DFT results

Compound; Space group; Case; Theory; Remark; Result; expt.
wurtzite CdS; P63mc; at 6 GPa; DFT-PBEsol; -; Debye temperature derived from elastic moduli 174.9 K; CdS (wurtzite, P63mc) at ambient pressure: Debye temperature 219 K (0 K)
TaMo intermetallic; P4/nmm; -; PET-OMAD-S (machine-learned potential); without LO-TO splitting; highest-frequency Γ mode without LO–TO splitting 253 cm-1; -
HfSiSe; P4/nmm; -; PET-OMAD-S (machine-learned potential); -; bulk modulus B0 115 GPa; -
NiSi₃P₄; I4̄2m; -; DFT-PBEsol; -; V/N 17.2 Å3/atom; volume 17.22 Å³/atom (diffraction)
WMoB; P3m1; on the lattice of WMoC; DFT (LDA); -; "density of electronic states g(E) within roughly 0.2 eV on either side of the Fermi level 0.382 states/eV per atom; average electron speed at the Fermi level 5.955 10⁵ m/s"; -
Ga₂AlP₂As; P3m1; -; DFT-PBEsol; doubtful; average electron effective mass 0.37 m_e; -
B₂AsSb; R3m; (112̄0) biaxial strain, ε = +1.5%; DFT-PBEsol; -; "E(ε) − E(0) 6.355 meV/atom; mean in-plane stress σ∥ (positive = tensile) 4.239 GPa"; -
platinum antimonide Pt₇Sb; Fm3̄m; -; DFT (r2SCAN); -; electronic MFP λe (T = 300 K) 2.279 nm; -